Computed values

r²SCAN run on Ca3Ni4Si4 (space group Immm) finished: imaginary part of the interband dielectric function at 3 eV = 6.8, imaginary part of the interband dielectric function at 5 eV = 6.0
r²SCAN run on ZrPdAl (space group Cmcm) finished: Pd–Al nearest-neighbor distance = 2.63 Å, Zr–Pd nearest-neighbor distance = 2.84 Å
r²SCAN run on Sc3CuSe (space group Cmcm) finished: E_f = -0.77 eV atom⁻¹
r²SCAN+U run on Rb2AgFeF6 (space group Fm-3m) finished: net spin moment = 0.00 Bohr magnetons per atom
r²SCAN+U run on molybdenum trifluoride (space group Pm-3m) finished: mean atomic volume = 17.4 Å³ per atom; vs experimental value: volume 14.81 Å³/atom (diffraction)
r²SCAN+rVV10 run on Na2CaGeCl6 (space group R3) finished: E_f = -1.95 eV atom⁻¹
r²SCAN run on tantalum (space group P63/mmc) finished: mean atomic volume = 18.6 Å³ per atom; vs experimental value: Ta (P-421m): volume 18.44 Å³/atom (295 K, diffraction)
r²SCAN run on MnPt12Zn3 (space group P4/mmm) finished: DOS(E_F) (with SOC) = 0.84 per eV per atom, cohesive energy with SOC = 4.72 eV atom⁻¹
r²SCAN+rVV10 run on GaSeBr7 (space group Pc) finished: electron effective mass = 2.30 m₀
r²SCAN run on matlockite-type BaClF (space group P4/nmm) finished: Ba–F nearest-neighbor distance = 2.65 Å, Ba–Cl nearest-neighbor distance = 3.23 Å
r²SCAN run on Li4MnPu3Se8 (space group R-3m) finished: selenium 4p band centre (filled states only, Fermi level at zero) = -2.63 eV
HSE run on Cr2SeS2 (space group Immm) finished: calculated energy band gap = 1.28 eV